First-principles data

* Ti2CS (P6_3/mmc, #194): B3LYP c33 365 GPa, c44 146 GPa, c66 104 GPa
* half-Heusler ZrNiSn: optB86b-vdW c33 246 GPa, c44 68.6 GPa, c66 68.6 GPa
* skutterudite RhAs3: r2SCAN+D4 c33 256 GPa, c44 81.1 GPa, c66 81.1 GPa
* α-NbO2 (I41/a): r2SCAN+D4 c33 398 GPa, c44 91.8 GPa, c66 54.4 GPa [experiment: C33 = 388 GPa (low-temperature phase (distorted rutile), single crystal, low temperature), C44 = 94 GPa (295 K, ultrasonic velocities), C66 = 57 GPa (low-temperature phase (distorted rutile), single crystal, low temperature)]
* Ba4Ru3O10 (Cmce, #64): r2SCANh c33 166 GPa, c44 53.5 GPa, c66 47.1 GPa
* Ti3GeC2 MAX phase: r2SCAN+D3 c33 365 GPa, c44 148 GPa, c66 144 GPa
* rock-salt YSb (Fm-3m): r2SCAN+D4 c33 158 GPa, c44 28.5 GPa, c66 28.5 GPa
* aluminate sodalite Ca4Al6WO16 (I-43m, #217): RPBE c33 103 GPa, c44 51.0 GPa, c66 51.0 GPa
* YAP (YAlO3): HSE c33 389 GPa, c44 146 GPa, c66 171 GPa
* CoCO3 (R-3c): r2SCAN+D3 (remark: D3 may have made this false) c33 167 GPa, c44 56.8 GPa, c66 75.4 GPa
* Mg2Si (Fm-3m): GGA-PBE c33 116 GPa, c44 45.0 GPa, c66 45.0 GPa [experiment: C44 = 46.4 GPa (300 K)]
* gahnite (ZnAl2O4): GGA-PBEsol c33 291 GPa, c44 139 GPa, c66 139 GPa [experiment: C44 = 139 GPa (spinel, single crystal, 298 K, Brillouin scattering)]
* α-quartz-type GaAsO4 (P3_121, #152): HSE06+D3 c33 101 GPa, c44 29.9 GPa, c66 17.3 GPa [experiment: C33 = 103.5 GPa (single crystal, Brillouin spectroscopy), C44 = 30.7 GPa (single crystal, Brillouin spectroscopy), C66 = 19.2 GPa (experiment quoted from Cambon et al.)]
* GdB6 (Pm-3m, #221): B3LYP c33 470 GPa, c44 56.3 GPa, c66 56.3 GPa [experiment: C44 = 42 GPa (single crystal, 200 K, ultrasonic)]
* Ca(OH)2 (P-3m1): vdW-DF3-opt2 c33 50.6 GPa, c44 13.4 GPa, c66 37.1 GPa [experiment: C33 = 32.6 GPa (portlandite), C44 = 11.4 GPa (single crystal, Brillouin scattering), C66 = 35 GPa (single crystal, Brillouin scattering)]
* YAl2 (Fd-3m, #227): r²SCAN c33 189 GPa, c44 62.9 GPa, c66 62.9 GPa
* wurtzite CdS (P63mc): rev-vdW-DF2 c33 88.6 GPa, c44 13.6 GPa, c66 14.9 GPa [experiment: C33 = 93.8 GPa (hexagonal, single crystal, constant electric field), C44 = 15 GPa (wurtzite, 300 K), C66 = 16.3 GPa (wurtzite, single crystal)]
* ordered chalcopyrite ZnSnP2: DFT-LDA c33 118 GPa, c44 56.6 GPa, c66 56.7 GPa
* chalcopyrite CdGeAs2: LAK c33 73.0 GPa, c44 39.6 GPa, c66 35.7 GPa [experiment: C33 = 86.6 GPa (single crystal), C44 = 42.1 GPa (chalcopyrite, single crystal, 290 K, ultrasonic wave velocity), C66 = 42.3 GPa (single crystal)]
* Cr2GaC (P63/mmc): GGA-PBE c33 315 GPa, c44 123 GPa, c66 116 GPa
* half-Heusler NbFeSb: HSE06+D3 c33 409 GPa, c44 83.2 GPa, c66 83.2 GPa
* HfGeO4 (I41/a): r2SCAN+D4 c33 349 GPa, c44 86.3 GPa, c66 115 GPa
* γ'-MoC (P63/mmc): revPBE+D3 c33 496 GPa, c44 205 GPa, c66 177 GPa
* LiH (Fm-3m, #225): optB88-vdW c33 79.5 GPa, c44 51.0 GPa, c66 51.0 GPa [experiment: C44 = 47.2 GPa (0 K, adiabatic, 7Li isotope)]